First-principles data

| Formula | Symmetry | Case | experimental value | Theory | Remark | Ionization potential (IP) [eV] |
|---|---|---|---|---|---|---|
| (110) zinc-blende indium monoantimonide surface | - | 4.6-Å-thick slab | ionisation energy 4.77 eV (single crystal, (110) face, photoelectric threshold) | r2SCAN+rVV10 | - | 4.98 |
| beta-indium(II) selenide | P63/mmc, No. 194 | ultrathin sheet, 2L | - | optB86b-vdW | - | 5.82 |
| ordered W0.5Mo0.5S2 | Pm, No. 6 | ultrathin sheet, 2L | - | revTPSS | doubtful | 5.39 |
| BiAsSeTe2 | R3m | sheet, 1 layer | - | LDA | doubtful | 5.34 |
| (11-20) AgYSe2 surface | P3m1, No. 156 | 8.3-Å-thick slab | - | HSE06@PBE | - | 5.77 |
| zinc-blende AlAs | F-43m | (110) surface, 6.1 Å film | AlAs (F-43m): ionisation energy 6 eV | GGA-PBE | - | 5.36 |
| GaAlNP | R3m | (11-20) surface, 7.1 Å film | - | MS2 | - | 5.65 |
| ordered Sn0.5Ge0.5Se | Pmc21, No. 26 | ultrathin sheet, 2L | - | LDA | doubtful | 5.01 |
| (11-20) ordered Sc0.5Al0.5N surface | P3m1, No. 156 | 10.0-Å-thick slab | - | HSE | - | 4.93 |
| (110) ordered PbSe0.2Te0.8 surface | I4/mmm, No. 139 | 6.4-Å-thick slab | - | GGA-PBE | - | 4.08 |
| (0001) β-trisilicon tetranitride surface | P63/m, No. 176 | 5.9-Å-thick slab | - | PBE+D3(BJ) | - | 6.14 |
| (010) m-hafnium(IV) oxide surface | - | 7.8-Å-thick slab | - | HSE06@PBE | - | 5.00 |
| (100) SnSi2 surface | I-4m2, No. 119 | H-terminated 8.3 Å slab | - | LDA | - | 4.57 |
| (010) dicopper tin trisulfide surface | Cc, No. 9 | 11.6-Å-thick slab | Cu2SnS3 (Cc): ionisation energy 5.18 eV (powder, photoemission yield spectroscopy) | HSEsol | doubtful: the cells may differ in a second way, such as a distortion that only some of them made, so their differences needn't come from the stated change | 5.49 |
| (010) ditantalum pentoxide surface | Cmmm, No. 65 | 19.7-Å-thick slab | - | GGA-PBE | - | 5.60 |
| (100) AlIn2Sb3 surface | I-4m2, No. 119 | 9.2-Å-thick slab | - | GGA-PBE | - | 4.64 |
| (11-20) ordered Mg0.5Cd0.25Zn0.25S surface | P3m1, No. 156 | 10.1-Å-thick slab | - | RPBE | - | 5.93 |
| Li2TaNbO6 | R-3 | (11-20) surface, 7.7 Å film | - | GGA-PBE | - | 7.01 |
| BiSbTe3 | P2/m | sheet, 2 layers | - | r2SCAN+D4 | - | 4.87 |
| (11-20) ordered Mg0.5Zn0.5O surface | P3m1, No. 156 | 8.2-Å-thick slab | - | HSE06@PBE | - | 7.21 |
| (11-20) ordered AlAs0.5Sb0.5 surface | P3m1, No. 156 | 6.3-Å-thick slab | - | GGA-PBEsol | - | 5.12 |
| (001) rock-salt yttrium(III) nitride surface | Fm-3m, No. 225 | 12.3-Å-thick slab | - | PW91 | - | 3.23 |
| (100) monoclinic aluminum orthoniobate surface | - | 17.4-Å-thick slab | - | r²SCAN | - | 8.01 |
| CdI2-type hafnium(IV) selenide | - | ultrathin sheet, 1-layer-thick film | - | HSE06@PBE | - | 5.91 |
| (100) CuLiO2 surface | C2/m, No. 12 | 10.0-Å-thick slab | - | HSEsol | doubtful: the step to a band edge, which was taken from another method's bands, may not hold here | 7.70 |
| (100) InSc5N6 surface | C2/m, No. 12 | 6.8-Å-thick slab | - | GGA-PBE | - | 3.74 |
| (100) PbSiGe2 surface | Pmn21, No. 31 | 8.4-Å-thick slab | - | LDA | - | 4.85 |
| (010) ordered Ga1.5Al0.5NP surface | Cm, No. 8 | 7.0-Å-thick slab | - | r2SCAN+D3(BJ) | - | 5.63 |
| TiO2 | Pnma | (001) surface, 4.5 Å film | TiO2 (P42/mnm): ionisation energy 7.36 eV (single crystal, (001) face, photoelectron spectroscopy) | GGA-PBEsol | - | 6.43 |
| In2SSe | - | sheet | - | PBE+D3(BJ) | doubtful | 6.24 |
| (11-20) YBiO3 surface | P3m1, No. 156 | 3.8-Å-thick slab | - | GGA-PBE | - | 5.40 |
| LiGaCl4 | C2/m | sheet, 3 layers | - | r²SCAN | - | 8.15 |